DFT results

## tetragonal LaPd2Ge2 [I4/mmm, #139]
WC results
atomic volume: 19.1 Å³/atom

## NbVZn6 [P4/mmm]
DFT-PBE results
atomic volume: 14.6 Å³/atom

## monoclinic SnGe3Te4 [C2/m, #12]
DFT-PBEsol results
atomic volume: 26.9 Å³/atom

## W3MoO12 [P4], -2% biaxial strain in the (001) plane
DFT-PBE results
atomic volume: 13.8 Å³/atom

## hexagonal Ta2SnPbS4 [P-6m2, #187]
DFT-PBEsol results
atomic volume: 20.8 Å³/atom

## tetragonal Fe3Ni2 [P4/mmm, #123]
DFT-PBEsol results
atomic volume: 10.8 Å³/atom

## YSc3Ga3N7 [R3m]
PET-OMAD-S (machine-learned potential) results
atomic volume: 10.8 Å³/atom

## RbMnSb [P4/nmm]
PBE+U results
atomic volume: 33.8 Å³/atom
experiment: volume 31.60 Å³/atom (diffraction)